PdAg3, slab model of the (100) surface, thickness ~10 Å, Mg replacing the outermost Pd atoms | r2SCAN | work function Φ 3.95 eV
monoclinic In3Ga3Se4Te2 [No. 8] | PBE+D3(BJ) | mean layer spacing 8.311 Å
monoclinic TlInHfZrO6 [No. 8] | r2SCAN (remark: doubtful: it includes the strain energy of another functional's geometry) | mixing enthalpy with respect to Amm2 TlInZr2O6 and Amm2 TlInHf2O6 -0.285 meV/atom
orthorhombic PdNiSi2 [No. 31], (100) slab, d_slab = 5.1 Å | r2SCAN | surface formation energy 1.55 J m-2
trigonal ordered GaTe0.5Se0.5 [No. 156], ultrathin sheet, 3 ML | PBE+D3(BJ) | calculated energy gap 0.59 eV; vs observed: GaTe0.5Se0.5 (alloy, monoclinic, C2/m): band gap = 1.8 eV (nanostructure, photoluminescence)
trigonal TaNbN [No. 156], substitutional molybdenum impurity at the tantalum site (Mo_Ta), 1 in every 9 substituted | PBEsol | electronic DOS in a window of about ±0.4 eV centered on the Fermi energy 0.434 states/eV per atom
monoclinic SnSiS2Se2 [No. 6], neutral native selenium interstitial (Se_i), pure-element reservoirs, 24-atom supercell | PBE+D3 | formation energy 0.79 eV
Ga2AlAs3 [P3m1] | PBE0 | calculated widest gap in the density of states around EF 2.027 eV | calculated HOMO-LUMO gap 2.027 eV
stishovite (silicon(IV) oxide), (100) slab, d_slab = 8.5 Å | optB88-vdW | surface formation energy 1.61 J m-2; vs observed: SiO2 (amorphous): mean surface energy = 0.26 J/m² (siloxane (Si-O-Si) surface)
cubic MoRu2Al [No. 225] | PBEsol | lowest optical-branch frequency at the BZ center (negative for an imaginary mode) 149.3 1/cm
orthorhombic W2MoSi6 [No. 21], (001) slab, d_slab = 6.6 Å | r2SCAN | work function Φ 4.24 eV
tetragonal ordered W0.5Mo0.5Si2 [No. 123] | PBEsol | electronic DOS in a window of about ±0.4 eV centered on the Fermi energy 0.130 states/eV per atom
orthorhombic Zr2NbC3 [No. 71] | LAK (remark: doubtful: it includes the strain energy of another functional's geometry) | mixing enthalpy with respect to Fm-3m ZrC and Fm-3m NbC -27.61 meV/atom
wurtzite beryllium monoxide [No. 186], (10-10) slab, d_slab = 7.0 Å | LDA (remark: doubtful: it includes the strain energy of another functional's geometry) | surface formation energy 2.08 J m-2
rhombohedral GeBi2Te4 [No. 160], ultrathin sheet, 2 ML | rev-vdW-DF2 (remark: doubtful) | work function Φ 5.44 eV
hexagonal VNbSe4 [No. 187], neutral selenium vacancy (Vac_Se) (next to 3 V), 24-atom simulation cell | PBE+D3(BJ) | electronic DOS in a window of about ±0.4 eV centered on the Fermi energy 0.631 states/eV per atom | net spin magnetic moment per cell 0.008 μ_B | largest local spin magnetic moment μ_spin 0.001 μ_B
rhombohedral lanthanum gallium oxide, (11-20) slab, d_slab = 11.2 Å | PBE | E_vac − E_CBM 3.52 eV
rhombohedral ordered Al0.75In0.25 [No. 166], (111) biaxial strain, ε∥ = -1.5% | PBE | electronic DOS in a window of about ±0.4 eV centered on the Fermi energy 0.444 states/eV per atom
Ca2HfZrS6 [R3] | PBE | E_f -1.72 eV/atom
tetragonal HfZrGeTiO8 [No. 82], neutral germanium vacancy (V_Ge), pure-element reservoirs, 60-atom supercell | PBE (remark: doubtful: it includes the strain energy of another functional's geometry) | formation energy 10.37 eV
trigonal Si7C [No. 156] | PBE | electronic DOS in a window of about ±0.4 eV centered on the Fermi energy 0.093 states/eV per atom | alloy formation energy referenced to the P63/mmc phases of carbon and silicon 221.7 meV/atom
AlSb (aluminium antimonide), (110) slab, d_slab = 4.4 Å | HSE06 | E_vac − E_CBM 3.53 eV; vs observed: electron affinity = 3.6 eV ((110) face, photoelectric threshold minus the band gap)
rhombohedral AgBiPCl [No. 160], ultrathin sheet, 1L nanosheet | r2SCAN+D4 (remark: doubtful: it includes the strain energy of another functional's geometry) | E_f -0.13 eV/atom
orthorhombic Sb3N5 [No. 63], (001) slab, d_slab = 10.4 Å | SevenNet-l3i5 (machine-learned potential) | surface formation energy 1.33 J m-2